At the r2SCAN+rVV10 level, MnCl₃F₄ (P1̄, #2) shows a cell volume per atom of 18.2 Å^3/atom. According to DFT-r2SCAN, KCuHfF7 (Cmcm) has a cell volume per atom of 13.2 Å^3/atom. As measured, it has a volume of 13.37 Å³/atom (diffraction). According to DFT-r2SCAN, Y₃Co₇Zn₂ (R3̄m, #166) has a cell volume per atom of 15.2 Å^3/atom. At the r2SCAN+U+rVV10 level, Pb₂Cu₂Cl₇ (C2/m, #12) shows a cell volume per atom of 27.3 Å^3/atom. According to r2SCAN+rVV10, NaTlNpCl₆ (P3̄1c, #163) has a cell volume per atom of 31.1 Å^3/atom. According to DFT-r2SCAN, Y2Pd9Pt (P4/mmm) has a cell volume per atom of 16.4 Å^3/atom. At the DFT-r2SCAN level, Ca₃Am₂Sb₃O₁₄ (C2/m, #12) shows a cell volume per atom of 13.2 Å^3/atom. At the r2SCAN+rVV10 level, C₁₅H₁₈N₂O₂ (P1, #1) shows a cell volume per atom of 8.7 Å^3/atom.